First-principles data

* LaGaO3 (Imma): DFT-PBEsol atomic volume 12 Å³ per atom [measured: LaGaO3 (Pnma): volume = 11.74 Å³/atom (diffraction)]
* ScInGaAlS6 (R3), -1.5% biaxial strain in the (11-20) plane: DFT-PBE atomic volume 20 Å³ per atom
* ScIn<sub>2</sub>AlO<sub>6</sub> (R3, #146), (0001) biaxial strain, ε = -1.2%: DFT-PBEsol atomic volume 11 Å³ per atom
* ordered Cd<sub>0.75</sub>Zn<sub>0.25</sub>Te (P-43m, #215): DFT-r2SCAN atomic volume 33 Å³ per atom